PbLa2Se4 (I-42d, no. 122) by r²SCAN+rVV10 → hole mass in the heaviest direction 5.75 mₑ, holes' distance to the next band at their edge 0.17 eV, electrons' least distance to the next band, among the states near their edge 0.40 eV, holes' least distance to the next band, among the states near their edge 0.00 eV, distance from the electrons' edge to the other spin's 0.00 eV, distance from the holes' edge to the other spin's 0.00 eV
ZnInO(BO3) (C2/m, no. 12) by r2SCAN meta-GGA (remark: or more) → hole mass in the heaviest direction 50 mₑ
TeO2 (P-42_1m, no. 113) by DFT (PBEsol) → hole mass in the heaviest direction 4.05 mₑ, density-of-states mass of the holes 2.55 mₑ, holes' distance to the next band at their edge 1.13 eV, holes' least distance to the next band, among the states near their edge 0.63 eV
Ag2ZnTeI2 (P3m1) by r²SCAN+rVV10 → hole mass in the heaviest direction 1.35 mₑ, holes' distance to the next band at their edge 0.00 eV, electrons' least distance to the next band, among the states near their edge 0.89 eV, holes' least distance to the next band, among the states near their edge 0.00 eV, distance from the electrons' edge to the other spin's 0.00 eV, distance from the holes' edge to the other spin's 0.00 eV
CaMg3GeN4 (Cm, no. 8) by a calculation of effective masses (r²SCAN on HSE06's structure, without spin-orbit coupling) (remark: or more) → hole mass in the heaviest direction 50 mₑ
orthorhombic SnSe (Pnma, no. 62) by r2SCAN meta-GGA → hole mass in the heaviest direction 0.69 mₑ, holes' distance to the next band at their edge 0.41 eV, electrons' least distance to the next band, among the states near their edge 0.58 eV, holes' least distance to the next band, among the states near their edge 0.05 eV, mean electron mass within the layers in r2SCAN 0.18 mₑ; vs expt.: hole mass = 0.35 m_e (photoemission)
Ge2Te3Br4 (P-3m1) by r²SCAN+D4 (remark: or more) → hole mass in the heaviest direction 50 mₑ
Ga6P5SCl (Pmn21) by r²SCAN+D4 (remark: or more) → hole mass in the heaviest direction 50 mₑ
SrCaCu4O4 (I-4m2, no. 119) by r2SCAN meta-GGA → hole mass in the heaviest direction 6.61 mₑ, holes' distance to the next band at their edge 0.00 eV, electrons' least distance to the next band, among the states near their edge 0.26 eV, holes' least distance to the next band, among the states near their edge 0.00 eV
GaGeP (Pmn2_1, no. 31) by r2SCAN meta-GGA (remark: or more) → hole mass in the heaviest direction 50 mₑ
NaMnP (P4/nmm, no. 129) by r²SCAN+rVV10 → hole mass in the heaviest direction 19.66 mₑ, holes' distance to the next band at their edge 0.00 eV, electrons' least distance to the next band, among the states near their edge 0.00 eV, holes' least distance to the next band, among the states near their edge 0.00 eV
tetragonal RbCrF3 perovskite by r²SCAN+rVV10 → hole mass in the heaviest direction 17.75 mₑ, holes' distance to the next band at their edge 0.44 eV, electrons' least distance to the next band, among the states near their edge 0.00 eV, holes' least distance to the next band, among the states near their edge 0.00 eV
ZnAsS3 (C2/m, no. 12) by r2SCAN meta-GGA → hole mass in the heaviest direction 4.20 mₑ, holes' distance to the next band at their edge 0.55 eV, electrons' least distance to the next band, among the states near their edge 0.26 eV, holes' least distance to the next band, among the states near their edge 0.24 eV, mean hole mass within the layers in r2SCAN 0.59 mₑ
ZnIBr (Pmmn, no. 59) by r²SCAN+D4 (remark: or more) → hole mass in the heaviest direction 50 mₑ
CdZnSi2O6 (C2/c, no. 15) by r2SCAN meta-GGA → hole mass in the heaviest direction 15.48 mₑ, holes' distance to the next band at their edge 0.38 eV, electrons' least distance to the next band, among the states near their edge 2.51 eV, holes' least distance to the next band, among the states near their edge 0.13 eV, distance from the electrons' edge to the other spin's 0.00 eV, distance from the holes' edge to the other spin's 0.00 eV
Sr2CaMgSn2 (P-4m2, no. 115) by r²SCAN+rVV10 → hole mass in the heaviest direction 3.81 mₑ, holes' distance to the next band at their edge 0.00 eV, electrons' least distance to the next band, among the states near their edge 0.09 eV, holes' least distance to the next band, among the states near their edge 0.00 eV, mean mass of the heavier carrier 0.62 mₑ, contrast between the electrons' and the holes' directions 16.0
PbGeO3 (R-3, no. 148) by r2SCAN meta-GGA → hole mass in the heaviest direction 1.30 mₑ, holes' distance to the next band at their edge 0.93 eV, electrons' least distance to the next band, among the states near their edge 0.69 eV, holes' least distance to the next band, among the states near their edge 0.76 eV
Cs2Al2As2O7 (P-3m1, no. 164) by a calculation of effective masses (r²SCAN on HSE06's structure, without spin-orbit coupling) (remark: or more) → hole mass in the heaviest direction 50 mₑ
TlIn3Br4 (Amm2, no. 38) by r2SCAN meta-GGA → hole mass in the heaviest direction 1.19 mₑ, holes' distance to the next band at their edge 1.10 eV, electrons' least distance to the next band, among the states near their edge 0.74 eV, holes' least distance to the next band, among the states near their edge 0.93 eV, distance from the electrons' edge to the other spin's 0.00 eV, distance from the holes' edge to the other spin's 0.00 eV
alpha-Mg3Sb2 by r²SCAN+rVV10 → hole mass in the heaviest direction 1.08 mₑ, holes' distance to the next band at their edge 0.42 eV, electrons' least distance to the next band, among the states near their edge 0.97 eV, holes' least distance to the next band, among the states near their edge 0.32 eV, distance from the electrons' edge to the other spin's 0.00 eV, distance from the holes' edge to the other spin's 0.00 eV; vs expt.: hole mass = 0.57 m_e (approximate)
TlBiTe2 (R-3m) by r2SCAN meta-GGA → hole mass in the heaviest direction 0.25 mₑ, holes' distance to the next band at their edge 1.08 eV, electrons' least distance to the next band, among the states near their edge 0.54 eV, holes' least distance to the next band, among the states near their edge 0.62 eV, complexity factor of the electrons in r2SCAN 0.90
GaAlN2 (Pna2_1, no. 33) by r2SCAN meta-GGA → hole mass in the heaviest direction 2.54 mₑ, holes' distance to the next band at their edge 0.06 eV, electrons' least distance to the next band, among the states near their edge 2.18 eV, holes' least distance to the next band, among the states near their edge 0.00 eV
CsK2Au3Bi2 (R-3m) by r²SCAN+rVV10 → hole mass in the heaviest direction 0.53 mₑ, holes' distance to the next band at their edge 0.49 eV, electrons' least distance to the next band, among the states near their edge 0.77 eV, holes' least distance to the next band, among the states near their edge 0.22 eV, mean mass of the heavier carrier 0.35 mₑ, contrast between the electrons' and the holes' directions 10.5
PtS2 (P6_3mc, no. 186) by r²SCAN+rVV10 → hole mass in the heaviest direction 2.36 mₑ, holes' distance to the next band at their edge 0.32 eV, electrons' least distance to the next band, among the states near their edge 0.80 eV, holes' least distance to the next band, among the states near their edge 0.00 eV, complexity factor of the holes 8.6
NaInTe2 (I4/mcm, no. 140) by r²SCAN+rVV10 → hole mass in the heaviest direction 1.69 mₑ, holes' distance to the next band at their edge 0.36 eV, electrons' least distance to the next band, among the states near their edge 2.21 eV, holes' least distance to the next band, among the states near their edge 0.20 eV, complexity factor of the electrons 1.0
NbS2Br2 (C2/m, no. 12) by r²SCAN+rVV10 → hole mass in the heaviest direction 10.1 mₑ, holes' distance to the next band at their edge 1.07 eV, electrons' least distance to the next band, among the states near their edge 0.48 eV, holes' least distance to the next band, among the states near their edge 0.73 eV, electron mass in the lightest direction within the layers 0.79 mₑ, ratio of the heaviest to the lightest electron mass within the layers 1.7
BiSBr (Pnma, no. 62) by r2SCAN meta-GGA → hole mass in the heaviest direction 1.97 mₑ, holes' distance to the next band at their edge 0.00 eV, electrons' least distance to the next band, among the states near their edge 0.00 eV, holes' least distance to the next band, among the states near their edge 0.00 eV, limited density-of-states mass of the electrons in r2SCAN 1.73 mₑ
BiInO3 (Pnma, no. 62) by r2SCAN meta-GGA → hole mass in the heaviest direction 4.58 mₑ, holes' distance to the next band at their edge 0.35 eV, electrons' least distance to the next band, among the states near their edge 0.67 eV, holes' least distance to the next band, among the states near their edge 0.00 eV, distance from the electrons' edge to the other spin's 0.00 eV, distance from the holes' edge to the other spin's 0.00 eV
BiAsO4 (I41/a) by r2SCAN meta-GGA → hole mass in the heaviest direction 1.49 mₑ, holes' distance to the next band at their edge 0.52 eV, electrons' least distance to the next band, among the states near their edge 1.01 eV, holes' least distance to the next band, among the states near their edge 0.26 eV, distance from the electrons' edge to the other spin's 0.00 eV, distance from the holes' edge to the other spin's 0.00 eV
YZnPO (R-3m) by r2SCAN meta-GGA → hole mass in the heaviest direction 5.148 mₑ, holes' distance to the next band at their edge 0.00 eV, mean mass of the heavier carrier 0.87 mₑ
Ga2GeO5 (C2/c) by r2SCAN meta-GGA → hole mass in the heaviest direction 5.15 mₑ, holes' distance to the next band at their edge 0.36 eV, electrons' least distance to the next band, among the states near their edge 3.17 eV, holes' least distance to the next band, among the states near their edge 0.00 eV
Cs2CaTa2O7 (R-3m, no. 166) by a calculation of effective masses (r²SCAN on HSE06's structure, without spin-orbit coupling) (remark: or more) → hole mass in the heaviest direction 50 mₑ